DFT results

* In7Te10 (R32), +1.2% biaxial strain in the (11-20) plane: PET-MAD-S 1.6 (machine-learned potential) energy relative to the unstrained structure 1.215 meV per atom, mean biaxial stress (tension positive) 0.427 GPa
* antiperovskite Sr3SnO (Pm-3m), -3% uniaxial strain along [110]: r2SCAN volume 26.8 A^3/atom
* ordered Ta₀.₅Nb₀.₅P (Imm2), ε_[010] = +3%, uniaxial: LDA energy relative to the unstrained structure 10.44 meV per atom, σ_uniaxial (tensile > 0) 7.310 GPa
* FeI₃O₉ (P6₃), ε_[0001] = +1.6%, uniaxial: PBE (remark: not the ground state) avg. transverse strain εT -0.357 %
* InB4P5 (Cm): PBE+D3(BJ) volume 13.6 A^3/atom
* ordered MgS₀.₇₅Te₀.₂₅ (Cm), P = 4 GPa: HSE06@PBE theoretical VBM–CBM gap 2.91 eV
* Ir₂Sn (P6₃/mmc), P = 10 GPa: PBEsol lattice parameter a 4.415 angstrom, cell parameter along the c axis 5.500 angstrom, density 18.00 g/cm^3, average distance from each atom to its closest neighbor 2.616 angstrom, mean radius of the first coordination shell around the iridium site 2.831 angstrom
* K₂AgMnF₆ (Fm-3m), keeping the Rb₂AgMnF₆ lattice: LDA N(E) within ~0.2 eV of EF 0.197 states/eV per atom, spin polarisation near the Fermi level 100 %, largest on-site spin moment 3.962 μ_B
* cubic spinel zinc gallium oxide: LDA theoretical VBM–CBM gap 2.57 eV
* TaWS₈ (P422): r2SCAN volume 18.5 A^3/atom
* SrTiO₃ (strontium titanium oxide) (P4mm), (001)-plane biaxial strain: +1.6%, cell clamped out of plane: MACE-MPA-0 (machine-learned potential) lowest q = 0 optical phonon frequency ν_opt (minus sign if imaginary) -167.9 1/cm
* W2S3Se (P3m1), +1% biaxial strain in the (0001) plane, other dimensions held: GW (G0W0 from PBE) (remark: doubtful) theoretical VBM–CBM gap 1.25 eV
* VTaSe₄ (P-6m2), (0001)-plane biaxial strain: +1.6%, cell clamped out of plane: PBE+D3(BJ) magnetization M 0.15 μ_B/atom
* SrFeSnBi (I4/mmm), on the lattice of SrFePbBi: PBEsol average distance from each atom to its closest neighbor 2.966 angstrom, Sn-site bond length averaged over the 4 nearest neighbours 3.146 angstrom
* Au3Cu3Sn2 (P-6m2), +2% biaxial strain in the (0001) plane, other dimensions held: r²SCAN+SOC N(E) within ~0.2 eV of EF 0.269 states/eV per atom
* ferroelectric lithium metatantalate (R3c): GW (G0W0 from PBE) theoretical smallest direct gap 5.417 eV; vs experiment: smallest direct gap 4.9 eV (298 K)
* Pt₄PbBi₂Sb (Pmm2), (001)-plane biaxial strain: +3%, cell clamped out of plane: PBE N(E) within ~0.2 eV of EF 0.509 states/eV per atom, mean biaxial stress (tension positive) 6.080 GPa
* KLaHf₂O₆ (Pmm2), keeping the KLaTi₂O₆ lattice: PBE theoretical smallest direct gap 3.677 eV
* AuTlTe₂ (I-4m2), -2.25% equibiaxial strain in (001): MACE-MPA-0 (machine-learned potential) lowest q = 0 optical phonon frequency ν_opt (minus sign if imaginary) 25.80 1/cm
* Sn₄SSeTe₆ (P3m1): PET-OMat-S (machine-learned potential) (remark: doubtful: it includes the strain energy of another functional's geometry) formation energy per atom -0.03 eV atom⁻¹
* chalcopyrite-type LiPN₂, -0.5% equibiaxial strain in (001): optB88-vdW volume 9.4 A^3/atom; vs experiment: unstrained LiPN2 (I-42d): volume 9.31 Å³/atom (diffraction)
* TiSiO₄ (titanium orthosilicate) (Cmmm), +0.5% equibiaxial strain in (001): PET-OMat-S (machine-learned potential) volume 9.4 A^3/atom
* AgHg₂InSe₄ (Cm): PBE density 6.527 g/cm^3, average distance from each atom to its closest neighbor 2.648 angstrom, lattice parameter a 14.54 angstrom, cell parameter along the b axis 4.376 angstrom, cell parameter along the c axis 7.621 angstrom, angle β between the conventional lattice vectors a and c 99.49 deg
* Mg₃CTe (Pm-3m), +1.6% equibiaxial strain in (001): PBEsol volume 18.1 A^3/atom
* Sn2S3Se, sheet: HSEsol (remark: doubtful) E_vac − E_VBM 6.82 eV
* Al4P2AsSb (Cm): PBEsol lowest q = 0 optical phonon frequency ν_opt (minus sign if imaginary) 61.36 1/cm
* Pb₄S₂SeTe (R3m), -1% equibiaxial strain in (0001): MACE-MPA-0 (machine-learned potential) volume 29.7 A^3/atom
* Cd2Hg2S3Se (P3m1): LDA formation energy per atom -0.48 eV atom⁻¹
* ZnNi₂O₄ spinel: HSE06 magnetization M 0.29 μ_B/atom
* LaPdInO₄ (I4mm): LDA theoretical VBM–CBM gap 0.00 eV
* Cs2AgSbBr6 double perovskite (Fm-3m), -3% biaxial strain in the (001) plane: LDA volume 31.3 A^3/atom
* CuAlO₂ (copper(I) aluminate) (P4mm): LDA lowest q = 0 optical phonon frequency ν_opt (minus sign if imaginary) -341.1 1/cm